{"compound": "TiW3", "space_group": "Fm-3m, cubic", "method": "r²SCAN", "volume [Å³ per atom]": 15.8}
{"compound": "Zr3NiAuCuAl3", "space_group": "P-6", "method": "vdW-DF-C09", "volume [Å³ per atom]": 16.8}
{"compound": "TaZr3C2N2", "space_group": "Cmmm, orthorhombic", "method": "r²SCAN", "volume [Å³ per atom]": 12.0}
{"compound": "InAl3N2As2", "space_group": "P3m1, trigonal", "system": "under biaxial strain of -0.5% in the (11-20) plane", "method": "vdW-DF2", "volume [Å³ per atom]": 19.0}
{"compound": "BSeCl", "space_group": "Amm2, orthorhombic", "system": "+1% [010] uniaxial strain", "method": "LDA", "volume [Å³ per atom]": 22.7}
{"compound": "B2NP", "space_group": "R3m", "method": "HSE06", "volume [Å³ per atom]": 8.7}
{"compound": "Ca2AgIn", "space_group": "P4/mmm, tetragonal", "method": "PBEsol", "volume [Å³ per atom]": 25.8}
{"compound": "LaTaSbO", "space_group": "P4/nmm, tetragonal", "method": "MACE-MPA-0 (machine-learned potential)", "volume [Å³ per atom]": 21.1}
{"compound": "CaZnSi", "space_group": "C2/m, monoclinic", "method": "PET-MAD-S 1.6 (machine-learned potential)", "volume [Å³ per atom]": 19.7}
{"compound": "SnGe5", "space_group": "P63mc", "method": "GFN1-xTB (tight binding)", "volume [Å³ per atom]": 25.5}
{"compound": "CsLi2RhCl6", "space_group": "R-3", "method": "r²SCAN", "volume [Å³ per atom]": 27.5}
{"compound": "NaAlO2", "space_group": "I-42d", "method": "MACE-MPA-0+D3(BJ) (machine-learned potential)", "volume [Å³ per atom]": 12.3}
{"compound": "Ta3B2S", "space_group": "P6_3/mmc, hexagonal", "method": "PBEsol", "volume [Å³ per atom]": 13.1}
{"compound": "Sr2Y2CuAgSe6", "space_group": "Amm2, orthorhombic", "method": "r²SCAN", "volume [Å³ per atom]": 25.2}
{"compound": "ZnSiN2", "space_group": "R-3m", "system": "+0.8% uniaxial strain along [0001]", "method": "PET-MAD-S 1.6 (machine-learned potential)", "volume [Å³ per atom]": 8.5}
{"compound": "rhombohedral BaTiO3", "space_group": "R3m, rhombohedral", "method": "r²SCAN", "volume [Å³ per atom]": 13.0, "lab value": "volume = 12.83 Å³/atom (diffraction)"}